formula & symmetry & case & theory & result & observed \\
\hline
Cs4LiFeBr8 & P4/mmm & +1.5% biaxial strain in the (001) plane & PBEsol & largest single-site spin moment (m$_{max}$) 2.534 Bohr magnetons; strain energy 0.658 meV per atom; avg. in-plane stress (+ = tension) 0.185 GPa & - \\
MoReS$_{4}$ & P$\bar{6}$m2, No. 187 & - & r²SCAN+rVV10 & DOS near E$_{F}$ (about ±0.2 eV) 0.552 states/eV per atom & - \\
CaY$_{2}$CrO$_{6}$ & R$\bar{3}$, No. 148 & - & PBEsol & E$_{f}$ -2.9 eV/atom & - \\
BaCd$_{2}$S$_{3}$ & Cmmm, No. 65 & - & PBEsol & mass density 4.693 g/cc; ⟨d$_{NN}$⟩ 2.627 Å; a 5.199 Å; cell length b 15.07 Å; cell parameter along the c axis 4.139 Å; average of the 8 shortest interatomic distances from the Ba site 3.287 Å & - \\
tetragonal MoGe$_{2}$ & - & at 3 GPa & PW91 & atomic volume 15 Å^3/atom & MoGe2 (Pnma) at ambient pressure: volume 15.65 Å³/atom (diffraction) \\
Ta6CAsN4 & Pm & +2% uniaxial strain along [100] & PBE & atomic volume 13 Å^3/atom & - \\
D03 Fe$_{3}$Ga & - & - & PBEsol & DOS near E$_{F}$ (about ±0.2 eV) 0.935 states/eV per atom; ⟨v$_{F}$⟩ 2.552 10⁵ m/s; spin polarization near E$_{F}$ -44.27 %; largest single-site spin moment (m$_{max}$) 2.435 Bohr magnetons & ordered moment 2.5 μB (for Fe) \\
PbCdS2 & I4/mcm & on the lattice of PbZnS2 & PBE & ⟨d$_{NN}$⟩ 2.697 Å; average of the 4 shortest interatomic distances from the Cd site 2.563 Å & - \\